Calculated properties

tetragonal LiSrN [#131] by evGW0 from r2SCAN => smallest direct gap from eigenvalue self-consistent GW0 1.85 eV
orthorhombic Zn2AlO2N [#36] by evGW0 from r2SCAN => smallest direct gap from eigenvalue self-consistent GW0 4.21 eV
Ge by evGW0 from r2SCAN => smallest direct gap from eigenvalue self-consistent GW0 0.84 eV
Sr2SnO4 [P42/ncm] by evGW0 from r2SCAN => smallest direct gap from eigenvalue self-consistent GW0 5.47 eV [measured: Sr2SnO4 (Cmce): optical gap = 4.6 eV (roughly, at an unstated temperature, by optical absorption)]
6H-RbMgCl3 by evGW0 from r2SCAN => smallest direct gap from eigenvalue self-consistent GW0 8.64 eV
tetragonal Cd2SnGeP4 [#82] by evGW0 from r2SCAN => smallest direct gap from eigenvalue self-consistent GW0 1.45 eV
trigonal ordered Mg0.8Cd0.2Te [#156] by evGW0 from r2SCAN => smallest direct gap from eigenvalue self-consistent GW0 3.12 eV
orthorhombic MgZn2O3 [#44] by evGW0 from r2SCAN => smallest direct gap from eigenvalue self-consistent GW0 4.23 eV [measured: MgZn2O3 (alloy, P63mc): band gap = 3.99 eV (film, optical transmission)]
tetragonal ZnInAlSe4 [#82] by evGW0 from r2SCAN => smallest direct gap from eigenvalue self-consistent GW0 3.03 eV
monoclinic MgBe2S3 [#9] by evGW0 from r2SCAN => smallest direct gap from eigenvalue self-consistent GW0 5.38 eV
orthorhombic CaGa2O4 [#33] by evGW0 from r2SCAN => smallest direct gap from eigenvalue self-consistent GW0 6.08 eV
monoclinic Na2CdSiO4 [#7] by evGW0 from r2SCAN => smallest direct gap from eigenvalue self-consistent GW0 5.82 eV